Computed values

| Formula | Method | Atomic volume [Å³ per atom] | expt. |
|---|---|---|---|
| B27 FeB | PBEsol | 8 | volume = 8.23 Å³/atom (300 K, diffraction) |